First-principles data

According to PBEsol+SOC, TlAgMnSnI6 in R3 has a net moment of 0.5 μB/atom.

According to PBEsol, NiCo5Al2 in I4/mmm (on the lattice of Fe2Co5Ni) has a net moment of 0.8 μB/atom.

At the r2SCAN level, Ta2MnSe4 in C2/m shows a net moment of 0.7 μB/atom.

At the LDA+SOC level, CrSrF6 in R-3m shows a net moment of 0.2 μB/atom.

At the BEEF-vdW level, Zn3Ni4Fe in P4/mmm (+2% biaxial strain in the (001) plane, other dimensions held) shows a net moment of 0.5 μB/atom.

According to N12, Co7Mo6 mu phase has a net moment of 0.1 μB/atom.

At the HSE06 level, In3Au12Fe in P4/mmm shows a net moment of 0.2 μB/atom.

At the PBEsol level, AlFeRu2 in Fm-3m (spins up-up-down-down) shows a net moment of 0.0 μB/atom.

According to HSE06, TiCuF6 in I4/m has a net moment of 0.1 μB/atom.

At the PBEsol level, MnSn2 in I4/mcm shows a net moment of 0.7 μB/atom.

At the HSE06 level, Ni4Pt3PdMn6 in P1 (remark: not the ground state) shows a net moment of 2.1 μB/atom.

According to PBEsol, K2MnCl4Br2 in I4/mmm (+2.4% uniaxial strain along [001], other dimensions held) has a net moment of 0.3 μB/atom.

According to SCAN+rVV10, KNaMnCl6 in P312 has a net moment of 0.3 μB/atom.

According to HSE12s, V2MgP2O10 in C2/m has a net moment of 0.1 μB/atom.

At the r2SCAN level, Co4RuW in F-43m shows a net moment of 1.3 μB/atom.

At the PBEsol level, Fe2Mn in Fmmm (+0.8% biaxial strain in the (001) plane) shows a net moment of 1.7 μB/atom.

According to WC, RuCoAl2 in P4/mmm (on the lattice of FeCoAl2) has a net moment of 0.0 μB/atom.

At the PBEsol level, Pb2YFe3O8 in P4/mmm shows a net moment of 0.8 μB/atom.

At the LDA (VWN) level, AlMn2B2 MAB phase (+2.4% biaxial strain in the (100) plane) shows a net moment of 0.2 μB/atom.

At the PBEsol level, Ni12PtFeCo4 in P-1 (+2% uniaxial strain along [100]) shows a net moment of 1.0 μB/atom.

According to LDA, Sr3Cu2Fe2O5Se2 in I4/mmm has a net moment of 0.5 μB/atom.

According to HSE06, CoSrF6 in R-3m (remark: doubtful: the cell isn't fully relaxed) has a net moment of 0.4 μB/atom.

According to HSE06, VTiO4 in I4_1md (+2% uniaxial strain along [100], other dimensions held) has a net moment of 0.2 μB/atom.

At the r2SCAN+SOC level, Cr3Co in Pm-3n (on the lattice of Cr3Pd) shows a net moment of 0.7 μB/atom.

According to PBEsol, CuSbF6 in P3m1 has a net moment of 0.1 μB/atom.

According to HSEsol, CuFeO2 in C2/m (+2.4% biaxial strain in the (001) plane) has a net moment of 0.0 μB/atom. Experiment gives unstrained CuFeO2 (delafossite, rhombohedral, R-3m) a saturation moment per atom of 1.25 μB (powder, in a saturating field, 8 K, pulsed-field magnetization).

According to WC, MoLi2NaF6 in R-3 has a net moment of 0.3 μB/atom.

According to mTASK, Tl2LiCrH6 in P-3m1 has a net moment of 0.3 μB/atom.

According to HSE06, CrTl2F6 in P-3m1 has a net moment of 0.2 μB/atom.

At the r2SCAN level, Fe8PtNi in P3m1 shows a net moment of 2.4 μB/atom.

According to LDA, Al2Np in Fd-3m has a net moment of 1.3 μB/atom. In experiments on it, the saturation moment per atom is 0.533 μB (0 K).

According to r2SCAN+D4, C4H12Br4CuN2 in C2/c has a net moment of 0.0 μB/atom.